Computed values

We ran PBEsol on trigonal ZrLi2F6 ((0001) biaxial strain, ε = +0.5%) and found that its atomic volume is 11 A^3/atom. Experiment gives unstrained ZrLi2F6 (P-31m) a volume of 11.12 Å³/atom (diffraction).
We ran PBE on orthorhombic Sr2SCl2 in Ibam, orthorhombic and found that its cell length a is 7.730 Å, its cell parameter along the b axis is 10.88 Å, its unit-cell parameter c is 8.068 Å, its density is 2.722 g/cm^3 and its nearest-neighbor distance averaged over all atoms is 2.884 Å.
We ran mBJ on tetragonal TcRbO4 in I4_1/a, tetragonal (at 3 GPa) (remark: doubtful) and found that its hole effective mass (harmonic mean over directions) is 5.385 m_e.
We ran PET-OMat-S (machine-learned potential) on Pt10HgPbSi2 in Pmmm (-0.5% biaxial strain in the (100) plane) and found that its strain energy per atom is 0.414 meV per atom and its average in-plane stress (σxx + σyy)/2 (tensile > 0) is -0.838 GPa.
We ran PBE on NaInTe2 in I4/mcm and found that its hole effective mass (harmonic mean over directions) is 0.464 m_e.
When tetragonal AlSc2N3 in I4/mmm, tetragonal (uniaxial [110] strain of +1%) is calculated with r2SCAN (remark: without LO-TO splitting), the ω_max(Γ) is 741 1/cm.
When rhombohedral AlCuNCl in R3m, rhombohedral is calculated with vdW-DF-cx, the lowest optical-branch frequency at the BZ center (negative for an imaginary mode) is 48.55 1/cm.
When In2O3 in C2/m is calculated with PBE, the atomic volume is 14 A^3/atom. Measurements on In2O3 (R-3c) find a volume of 12.61 Å³/atom (diffraction).
We ran r2SCAN on monoclinic MnPbF5 in C2/c, monoclinic and found that its magnetic moment per atom is 0.0 μB/atom.
We ran PBEsol on trigonal NiPtCo in P3m1, trigonal and found that its atomic volume is 12 A^3/atom.
We ran SevenNet-l3i5+D3(BJ) (machine-learned potential) on tetragonal RbH8GaN4 in P4/n, tetragonal and found that its lowest optical-branch frequency at the BZ center (negative for an imaginary mode) is 36.66 1/cm.
When cubic AlRhLi2 in F-43m, cubic is calculated with PBEsol, the bulk modulus B is 86 GPa.
When Ru3Ir in Imm2 (-1.6% biaxial strain in the (100) plane) is calculated with PBEsol, the atomic volume is 13 A^3/atom.
When orthorhombic NiLaRbO3 in Imm2, orthorhombic (at 2 GPa) is calculated with PBEsol, the cell length a is 3.741 Å, the cell parameter along the b axis is 3.803 Å, the unit-cell parameter c is 12.15 Å, the density is 6.360 g/cm^3, the nearest-neighbor distance averaged over all atoms is 2.069 Å and the Ni-site bond length averaged over the 4 nearest neighbours is 1.909 Å.
When zinc-blende ZnS is calculated with PET-OMAD-S (machine-learned potential), the atomic volume is 19 A^3/atom. Experiment gives ZnS (F-43m) a volume of 19.78 Å³/atom (diffraction).
We ran r2SCAN on Heusler Co2MnGe and found that its magnetic moment per atom is 1.3 μB/atom. When it is measured, the saturation moment per atom is 1.272 μB (polycrystal, saturation magnetisation from M-H loops at 5 K).